Crystal, Symmetry, Case, Functional, Volume [Å³ per atom], observed
MnNBr, "Cmmm, no. 65", at 6 GPa, r²SCAN, 15.4, -
thiospinel Co3S4, -, -, PBEsol, 13.7, volume 14.91 Å³/atom (diffraction)